Simulation summary

| compound | space group | experimental value | functional | cell volume per atom [Å³/atom] |
|---|---|---|---|---|
| ZrTaC2 | Pmmn | - | PBEsol | 11.7 |
| SrCa3Zr4O12 | P-42m | - | r²SCAN | 13.4 |
| VHg2Ga | P4/mmm | - | LDA | 16.5 |
| MgYAg | P-62m | volume 23.37 Å³/atom (diffraction) | PET-OMat-S (machine-learned potential) | 23.7 |
| Be2Ge2P3Sb | C2 | - | SevenNet-l3i5 (machine-learned potential) | 19.4 |
| Sb2Se3 | P21/m | Sb2Se3 (Pnma): volume 27.09 Å³/atom (diffraction) | HSE06 | 30.0 |
| Ba5Zn3Cd3 | P-6m2 | - | PBEsol | 31.8 |
| Ge2Mg2S3Te | Cm | - | r²SCAN | 21.8 |